First-principles data

[SevenNet-l3i5 (machine-learned potential)] AlGa2P3 in Imm2, orthorhombic, same cell size and shape as Ga2AlAs3: bulk modulus K = 40 GPa
[GW (G0W0 from PBE)] Zn3SSe2 in P3m1, trigonal: computed Eg = 2.5 eV
[GGA-PBEsol] Al4SbP3 in P-43m, cubic: enthalpy of formation = -0.4 eV per atom
[PBE+U] NiCo2Gd2Si5 in C2/c, monoclinic: total magnetic moment per atom = 0.0 Bohr magnetons per atom
[PET-OMat-S (machine-learned potential)] Nb2W2Mo in Cm: average volume per atom = 17 A^3/atom
[GGA-PBEsol] ZrTiGe2 in Pmmn, at 6 GPa: longest Ge bond length in the first coordination shell = 2.855 angstrom, relative change in volume ΔV/V0 = -4.410 %
[r²SCAN] Si8C7Ge in Pm, monoclinic, uniaxially strained by +2.4% along [001]: average volume per atom = 12 A^3/atom
[GGA-PBEsol] MnP-type NiSi in Pnma, at 5 GPa: lattice parameter a = 5.067 angstrom, lattice parameter b = 3.341 angstrom, c-axis length = 5.434 angstrom, ρ_calc = 6.267 g/cm^3, average distance from each atom to its closest neighbor = 2.250 angstrom, shortest center-to-vertex distance in the Si coordination polyhedron = 2.250 angstrom; vs lab value: NiSi (Pnma) at ambient pressure: density = 5.99 g/cm³; NiSi (orthorhombic Pnma): a = 5.178, b = 3.331 Å (Pnma setting, powder XRD, on the paper's own axes)
[GW (G0W0 from LDA)] bromellite (BeO), +1.6% [0001] uniaxial strain, lateral dimensions fixed: computed Eg = 10.5 eV; vs lab value: unstrained BeO (wurtzite, P63mc): band gap = 10.6 eV
[GGA-PBEsol] HfZr2NbO8 in P-4m2: average volume per atom = 11 A^3/atom
[GFN1-xTB (tight binding)] AgCuBr2 in R3m, +1.5% uniaxial strain along [0001] (remark: doubtful): mh* (harmonic average over directions) = 2.626 m0
[SevenNet-0+D3(BJ) (machine-learned potential)] Bi3SbTe6 in R3m, rhombohedral, -2.4% (0001) biaxial strain: average volume per atom = 32 A^3/atom
[LDA] orthorhombic SiSe2 in Ibam, orthorhombic, +0.5% (100) biaxial strain: CBM effective mass = 0.55 m0
[r²SCAN] TiZrHf2O8 in I-42m, tetragonal: computed Eg = 3.8 eV
[SevenNet-l3i5 (machine-learned potential)] Nb2ZrBa3O9 in P4/mmm, tetragonal: lowest zone-centre optic mode frequency (negative when imaginary) = 64.63 cm⁻¹
[HSE03] NbFePb2O6 in P4/mmm, tetragonal: total magnetic moment per atom = 0.5 Bohr magnetons per atom
[MACE-MPA-0 (machine-learned potential)] Ti2N2O in Cmc21: Hill-averaged shear modulus GH = 25.73 GPa, Young's modulus (Voigt–Reuss–Hill average) = 68.71 GPa, VRH Poisson's ratio = 0.336, longitudinal wave speed cL in a polycrystal = 6.143 km/s, vt (polycrystal) = 3.057 km/s, θD from elastic constants = 398.3 K
[LAK] In2PAs in R3m, rhombohedral, uniaxially strained by +1% along [11-20]: average volume per atom = 28 A^3/atom
[LDA] AlBP2 in Pmm2, orthorhombic: CBM effective mass = 0.45 m0
[r²SCAN] PbSn4GeSe6 in C2/m, monoclinic: average volume per atom = 27 A^3/atom
[PET-OMat-S (machine-learned potential)] AuRbSe in Cmcm, orthorhombic, +2.4% (100) biaxial strain (remark: doubtful: it relaxed to a cell whose proportions differ from the given one's by over 8%): average volume per atom = 37 A^3/atom; vs lab value: unstrained AuRbSe (Cmcm): volume = 31.76 Å³/atom (diffraction)
[GGA-PBE] ScInAlN3 in P3m1, +5.4% shear strain between [1-100] and [0001]: average distance from each atom to its closest neighbor = 2.141 angstrom, shortest center-to-vertex distance in the In coordination polyhedron = 2.217 angstrom, longest In bond length in the first coordination shell = 2.385 angstrom
[HSE06@PBE] CsTlF3 in Fm-3m: computed Eg = 3.3 eV
[MACE-MPA-0 (machine-learned potential)] In3N2Sb in I-4m2, tetragonal: C44 = 6.74 GPa, VRH Poisson's ratio = 0.432, longitudinal wave speed cL in a polycrystal = 3.542 km/s, vt (polycrystal) = 1.227 km/s, θD from elastic constants = 149.6 K